Calculated properties

MgCdZnHgTe4 in Pmm2 (+1% uniaxial strain along [010]) was studied in r2SCAN meta-GGA, where its atomic volume equals 33.3 Å³/atom. Ti4Ru2NiAl9 in #99 was studied in rMS-RPBEl (remark: doubtful: it includes the strain energy of another functional's geometry), where its formation energy from the elements equals -0.43 eV atom⁻¹. Within DFT (PBEsol), InCuS in #166 is found to have a formation energy from the elements of -0.02 eV atom⁻¹. Within r2SCAN meta-GGA, CoPd4Ni2Ag in #99 (in the unit cell of CoPd4Ni2Cu) is found to have a net magnetization of 0.60 Bohr magnetons per atom. Within PET-OMAD-S+D3(BJ) (machine-learned potential), Sc2Bi2Sb2S9 in Cm is found to have a formation energy from the elements of -0.97 eV atom⁻¹. Within DFT-LDA, CsBaBi in #129 (pressurized to 3 GPa) is found to have an electron effective mass of 0.21 m₀. Within r2SCAN+D3(BJ), Ta2Sn3Te10 in #164 (+3% isotropic strain within the (0001) plane) is found to have a density of states within about 0.4 eV of the Fermi energy of 0.505 states/eV per atom, a strain energy per atom of 15.20 meV/atom and an average in-plane normal stress (+ tensile, − compressive) of 2.568 GPa. Within DFT (PBEsol), Ru2CuAl6 in #71 is found to have a lowest ω_opt(Γ) (< 0 if imaginary) of 57.15 cm^-1. Cr2Pd3Pt5 in #6 (collinear AFM, moments changing sign from one (001) plane to the next) was studied in AM05, where its net magnetization equals 0.01 Bohr magnetons per atom. Zr3AlSe in Cmcm (on the lattice of Zr3AlS) was studied in r2SCAN meta-GGA, where its density of states within about 0.2 eV of the Fermi energy equals 0.712 states/eV per atom. Tl5Br4I in C2/m (-1.5% biaxial strain in the (001) plane) was studied in r2SCAN meta-GGA, where its harmonic mean of the directional hole effective masses equals 0.421 m₀, its strain energy per atom equals 1.233 meV/atom and its average in-plane normal stress (+ tensile, − compressive) equals -0.322 GPa. MnPd3Ni4 in #71 was studied in DFT (PBEsol), where its net magnetization equals 0.93 Bohr magnetons per atom. Within DFT-LDA, RbCuMnTe2 in #119 (+2.4% [001] uniaxial strain, lateral dimensions fixed) is found to have a max. atomic spin moment ms of 4.013 μ_B. Within r2SCAN meta-GGA, Mg2Zn3S3Te2 in #160 is found to have an electron effective mass of 0.23 m₀. InSnO3 in #162 was studied in SevenNet-l3i5 (machine-learned potential), where its lowest ω_opt(Γ) (< 0 if imaginary) equals 90.77 cm^-1. Within HSE06+D3(BJ), Nb3TeBr7 in #156 (in the unit cell of Nb3TeI7) is found to have a calculated energy band gap of 1.54 eV. Measurements on V15Fe (alloy, Im-3m) find a shear modulus of 51.7 GPa (ultrasonic pulse-echo). Within PET-OMat-S (machine-learned potential), V15Fe in #65 is found to have a Voigt–Reuss–Hill shear modulus of 21.47 GPa, a Young's modulus (Voigt–Reuss–Hill average) of 61.88 GPa, a Poisson's ratio νH in the Hill approximation of 0.441, a polycrystalline longitudinal elastic wave velocity vl of 5.623 km/s, a transverse acoustic velocity vT in polycrystalline form of 1.823 km/s and an elastic Debye temperature θD of 261.6 K. When unstrained ZnSe (wurtzite, P63mc) is measured, the band gap is 2.8 eV (0 K, direct). Within GLLB-SC, 2H-zinc selenide (+1.5% strain applied along the [11-20] axis) is found to have a calculated energy band gap of 2.17 eV. Pt2Pb5 in R-3m (on the lattice of Pt2Sn5) was studied in HISS+SOC, where its density of states within about 0.2 eV of the Fermi energy equals 0.362 states/eV per atom. Within DFT (PBEsol), MgSc2Ni in #123 is found to have a density of states within about 0.2 eV of the Fermi energy of 0.802 states/eV per atom and an average band velocity magnitude at EF of 3.336 10⁵ m/s. Within r2SCAN meta-GGA, MgGe2 in #166 is found to have an elastic Debye temperature θD of 322.6 K. Within DSH, H2Zn2O3 in #164 is found to have a calculated lowest direct band-gap energy E_dir of 4.602 eV. RbGaAsH in #186 (in the unit cell of RbAlAsH) was studied in HSE06 hybrid DFT, where its calculated energy band gap equals 1.84 eV. ZnTiF6 (zinc hexafluorotitanate) in #163 was studied in DFT-LDA, where its elastic Debye temperature θD equals 435.6 K. Within PET-OMat-S (machine-learned potential), Zr2Te in P63/mmc is found to have a Voigt–Reuss–Hill shear modulus of 55.52 GPa, a Young's modulus (Voigt–Reuss–Hill average) of 137.1 GPa, a single-crystal elastic constant C11 of 127.6 GPa, a single-crystal elastic constant C12 of 48.63 GPa, a single-crystal elastic constant C13 of 56.87 GPa and a single-crystal elastic constant C33 of 221.9 GPa. Within DFT-LDA, In3Sc2N5 in C2/m (+2% uniaxial strain along [001]) is found to have a calculated energy band gap of 1.19 eV. LiAgAl2Se4 in #82 (in the unit cell of LiAgGa2Se4) was studied in HISS, where its calculated lowest direct band-gap energy E_dir equals 3.698 eV, its Voigt–Reuss–Hill shear modulus equals 20.91 GPa, its Young's modulus (Voigt–Reuss–Hill average) equals 54.82 GPa, its single-crystal elastic constant C11 equals 67.92 GPa, its single-crystal elastic constant C12 equals 35.45 GPa and its single-crystal elastic constant C13 equals 41.27 GPa. YGaO3 in #99 (in the unit cell of BiGaO3) was studied in rev-vdW-DF2, where its electron effective mass equals 0.30 m₀. Within r2SCAN meta-GGA, Pb4SnSe3Te2 in #160 is found to have a formation energy from the elements of -0.55 eV atom⁻¹. VPtS3Se in #6 was studied in PBEsol+DMFT, where its max. long-lived d moment (PM state) equals 1.053 μ_B and its largest equal-time local magnetic moment of any d shell equals 1.933 μ_B. NiWSe4 in #13 was studied in r2SCAN meta-GGA, where its density of states within about 0.4 eV of the Fermi energy equals 0.626 states/eV per atom. Within DFT (PBEsol), PdCoAuIn in #47 is found to have an atomic volume of 15.4 Å³/atom.